Compound; Symmetry; Case; Theory; Remark; Result; experimental value
Ni₂In; Pnma, No. 62; [001] axis strained uniaxially by +0.5%; AM05; -; density of states within about 0.4 eV of the Fermi energy 0.814 states/eV per atom; -
VO2; Pa-3; on the lattice of SnO2; SOGGA11; -; "density of states within about 0.4 eV of the Fermi energy 0.774 states/eV per atom; spin polarization near E_F 99.68 %; maximum spin magnetic moment on a single atom 1.199 μ_B"; -
MnCo₂Pt₉; P4/mmm, No. 123; -; DFT-r2SCAN; -; "density of states within about 0.4 eV of the Fermi energy 0.746 states/eV per atom; spin polarization near E_F -8.71 %; G_Hill 95.64 GPa; Young's modulus (Voigt–Reuss–Hill average) 253.1 GPa; elastic stiffness c11 332.1 GPa; elastic stiffness c12 197.8 GPa"; -
MnNi₅Al; P4/mmm, No. 123; -; DFT-PBEsol; not the ground state; "density of states within about 0.4 eV of the Fermi energy 1.050 states/eV per atom; G_Hill 63.53 GPa; Young's modulus (Voigt–Reuss–Hill average) 169.2 GPa; maximum spin magnetic moment on a single atom 2.655 μ_B; ν (Hill average) 0.332; polycrystalline P-wave velocity 5.775 km s⁻¹"; -
MoMnAs; P4̄3m, No. 215; [110] axis strained uniaxially by +1.5%; DFT-r2SCAN; -; "density of states within about 0.4 eV of the Fermi energy 0.403 states/eV per atom; strain energy 2.057 meV per atom; longitudinal stress in uniaxial tension (+) or compression (−) 2.879 GPa"; -
Sc8Pt4Cu2ZnCd; P2/m; -2.4% biaxial strain in the (001) plane; rev-vdW-DF2; -; density of states within about 0.4 eV of the Fermi energy 0.664 states/eV per atom; -
HfTi₂MoC₂N₂; P1, No. 1; -; DFT-PBEsol; -; "density of states within about 0.4 eV of the Fermi energy 0.369 states/eV per atom; relative energy vs. Imm2 ordering -8.093 meV per atom"; -
Mg₂NiS₄; Imma, No. 74; -; DFT (LDA); -; density of states within about 0.4 eV of the Fermi energy 0.459 states/eV per atom; -
Fe₇Co₃PdNi₃; P4mm, No. 99; shear strain of +3.6% between the [001] and [100] directions; DFT-PBEsol; -; "density of states within about 0.4 eV of the Fermi energy 0.985 states/eV per atom; spin polarization near E_F -45.53 %; maximum spin magnetic moment on a single atom 2.773 μ_B; strain energy 5.638 meV per atom; shear stress σ_s 4.367 GPa"; -
brunogeierite (GeFe₂O₄); -; (111)-plane biaxial strain: -1%; DFT-PBEsol; -; "density of states within about 0.4 eV of the Fermi energy 0.455 states/eV per atom; spin polarization near E_F -98.95 %; maximum spin magnetic moment on a single atom 3.582 μ_B; strain energy 1.441 meV per atom; direction-averaged in-plane stress σ_ip (positive for tension) -2.099 GPa"; unstrained GeFe2O4 (Fd-3m): ordered moment = 4.05 μB (for Fe, 1.8 K, neutron powder diffraction)
CaRhAs; P2₁3, No. 198; -; rMS-RPBEl; -; density of states within about 0.4 eV of the Fermi energy 0.330 states/eV per atom; -
Ti3MoSi4C8; R3m; at 3 GPa; optB88-vdW; -; density of states within about 0.4 eV of the Fermi energy 0.239 states/eV per atom; -
Ta₂MoWSi₂C₆; Cm, No. 8; -; vdW-DF3-opt2; -; density of states within about 0.4 eV of the Fermi energy 0.425 states/eV per atom; -
MgIn₇La₄Pt₂Li₂; P1, No. 1; (001)-plane biaxial strain: -1%; DFT-r2SCAN; -; "density of states within about 0.4 eV of the Fermi energy 0.588 states/eV per atom; strain energy 1.550 meV per atom; direction-averaged in-plane stress σ_ip (positive for tension) -1.059 GPa"; -
BaSr3Au4Pb4; C2/m; on the lattice of BaSr3Au4Sn4; vdW-DF2; -; density of states within about 0.4 eV of the Fermi energy 0.658 states/eV per atom; -
Sr₅Pt₂Sn; I4/mcm, No. 140; -; DFT-r2SCAN; -; "density of states within about 0.4 eV of the Fermi energy 0.542 states/eV per atom; G_Hill 16.82 GPa; Young's modulus (Voigt–Reuss–Hill average) 43.56 GPa; elastic stiffness c11 55.69 GPa; elastic stiffness c12 32.09 GPa; elastic stiffness c13 24.42 GPa"; -